Calculated properties

Q: What does DFT-r2SCAN give for C4H14I2CoN2O6 [P2_1/c]?
A: The lowest q = 0 optical phonon frequency ν_opt (minus sign if imaginary) is 29.41 cm^-1.

Task: estimate the PBEsol+SOC result for Ba2GaFe3O8 [P3] (remark: not the ground state).
Answer: total magnetic moment per atom 1.1 Bohr magnetons per atom

Task: estimate the rSCAN result for Co2GeNb2Si [Pmc2_1] (remark: doubtful: the average over energy may be far from the value at the Fermi level itself, and can even change the other way).
Answer: mean density of states in a window of roughly ±0.4 eV centred on E_F 0.511 states/eV per atom

Q: What does r2SCAN+D3(BJ) give for Cs2UO4 [I4/mmm] (remark: without LO-TO splitting)?
A: The maximum zone-center phonon frequency (no LO-TO splitting) is 670 cm^-1.

Task: estimate the MACE-MPA-0 (machine-learned potential) result for Ni3Sn [Fm-3m] (at 16 GPa).
Answer: atomic volume 12 Å^3/atom
As measured, Ni3Sn (Fm-3m) at ambient pressure has a volume of 13.37 Å³/atom (diffraction).

Task: estimate the MACE-MPA-0 (machine-learned potential) result for CoLa2Sn [Pnma].
Answer: incompressibility 44 GPa

Q: What does DFT-r2SCAN give for Nb2PtV [P4_2/mmc] (spins ferromagnetic)?
A: The mean density of states in a window of roughly ±0.4 eV centred on E_F is 0.895 states/eV per atom, the spin polarization P close to the Fermi level is 12.99 % and the largest on-site spin moment is 0.818 μ_B.

Q: What does rVV10 give for CSe2 (carbon diselenide) [P4_2/mnm] (at 4.5 GPa)?
A: The atomic volume is 23 Å^3/atom.